DFT results

2H-NbS2 (P63/mmc), +2% uniaxial strain along [11-20]
functional: DFT-LDA
lowest optical phonon frequency at Γ (imaginary shown as negative): 41.61 cm⁻¹

tetragonal CoMgGe (P4/nmm), under biaxial strain of +1.5% in the (001) plane
functional: HSE
remark: without LO-TO splitting
ω$_{max}$(Γ): 294 cm⁻¹

orthorhombic Ga$_{2}$SrS$_{2}$Se$_{2}$ (Cccm)
functional: optB88-vdW
ΔE$_{f}$: -1.22 eV per atom

rhombohedral ZrTe$_{2}$ (R$\bar{3}$m), uniaxial strain ∥ [11$\bar{2}$0]: +2.4%, transverse dimensions constant
functional: vdW-DF3-opt2
average DOS within approximately ±0.2 eV of the Fermi level: 0.296 states/eV per atom
mean Fermi velocity ⟨v$_{F}$⟩: 4.840 10⁵ m/s
strain energy: 3.359 meV atom⁻¹
axial stress under uniaxial loading (tensile positive): 1.464 GPa

tetragonal RhZrHf$_{4}$ (P4/mmm)
functional: HSE
lowest optical phonon frequency at Γ (imaginary shown as negative): 51.29 cm⁻¹

NbPd (Pmma), on the lattice of VPd
functional: DFT-LDA
average DOS within approximately ±0.2 eV of the Fermi level: 0.741 states/eV per atom
mean Fermi velocity ⟨v$_{F}$⟩: 4.601 10⁵ m/s

HgSe (P3221)
functional: SevenNet-l3i5 (machine-learned potential)
V/N: 29.0 Å^3/atom
experiment: HgSe (F-43m): volume = 27.98 Å³/atom (diffraction)

tetragonal AuLa$_{2}$CaSr (P4/mmm)
functional: MACE-MPA-0 (machine-learned potential)
second-order elastic constant C$_{44}$: 8.87 GPa
Poisson's ratio (Voigt–Reuss–Hill average): 0.328
longitudinal wave speed c$_{L}$ in a polycrystal: 2.884 km/s
transverse elastic wave velocity in the polycrystal: 1.460 km/s
Θ$_{D}$ (elastic): 140.7 K

cubic Pd$_{3}$ZrB (Pm$\bar{3}$m)
functional: HSE
lowest optical phonon frequency at Γ (imaginary shown as negative): -74.69 cm⁻¹

tetragonal HgCa$_{2}$NSb (P4/mmm)
functional: HSE
lowest optical phonon frequency at Γ (imaginary shown as negative): 33.53 cm⁻¹

monoclinic AgCuRbFrTe$_{2}$ (C2/m)
functional: optB88-vdW
remark: doubtful: it includes the strain energy of another functional's geometry
ΔE$_{f}$: -0.64 eV per atom

Pt3Au (P-6m2)
functional: PBEsol+SOC
average DOS within approximately ±0.2 eV of the Fermi level: 1.225 states/eV per atom

cubic AlN (Fm$\bar{3}$m), under biaxial strain of -1.2% in the (001) plane
functional: HSE
computed minimum direct band gap: 7.421 eV
experiment: AlN (F-43m): smallest direct gap = 5.93 eV (film, spectroscopic ellipsometry)

tetragonal ordered Cd$_{0.6}$Hg$_{0.4}$Se (I$\bar{4}$m2), uniaxial strain ∥ [100]: +2%, transverse dimensions constant
functional: HSE
computed E$_{gap}$: 0.64 eV

orthorhombic W$_{3}$Ta (Immm), under biaxial strain of -2% in the (001) plane
functional: r²SCAN
remark: without LO-TO splitting
ω$_{max}$(Γ): 232 cm⁻¹

tetragonal GaAgZr$_{2}$ (P4/mmm)
functional: GGA-PBEsol
remark: without LO-TO splitting
ω$_{max}$(Γ): 217 cm⁻¹

monoclinic Li$_{3}$POSe$_{3}$ (Cm)
functional: GGA-PBEsol
bulk elastic modulus: 29 GPa

C40 VSi$_{2}$
functional: r²SCAN
ρ$_{ph}$(300 K) in the ab plane: 68.88 micro-ohm cm
phonon-limited resistivity along the c axis at 300 K: 33.00 micro-ohm cm
dimensionless electron–phonon coupling λ$_{el}$-ph: 0.404
electron mean free path at 300 K: 4.315 nm
experiment: resistivity = 59.6 μΩ cm (CrSi2 type, single crystal, in the basal plane, 298 K), resistivity = 34.1 μΩ cm (CrSi2 type, single crystal, along c, 298 K)

monoclinic As$_{3}$AlN$_{3}$Sb (Cm)
functional: HSE
remark: without LO-TO splitting
ω$_{max}$(Γ): 795 cm⁻¹

monoclinic ordered Fe$_{5}$Si$_{0.5}$Ge$_{0.5}$ (C2/m)
functional: SevenNet-l3i5 (machine-learned potential)
ΔE$_{f}$: -0.21 eV per atom

trigonal ZrCs$_{2}$Cl$_{6}$ (P$\bar{3}$m1)
functional: GGA-PBEsol
remark: without LO-TO splitting
ω$_{max}$(Γ): 318 cm⁻¹

trigonal SnSeTe (P$\bar{3}$m1), under biaxial strain of -1.5% in the (0001) plane
functional: HISS
computed E$_{gap}$: 0.00 eV

SnGe (P63mc), -0.5% uniaxial strain along [0001]
functional: SCAN
V/N: 28.7 Å^3/atom

orthorhombic Cd$_{3}$CaO$_{4}$ (Cmmm)
functional: GGA-PBEsol
computed E$_{gap}$: 0.16 eV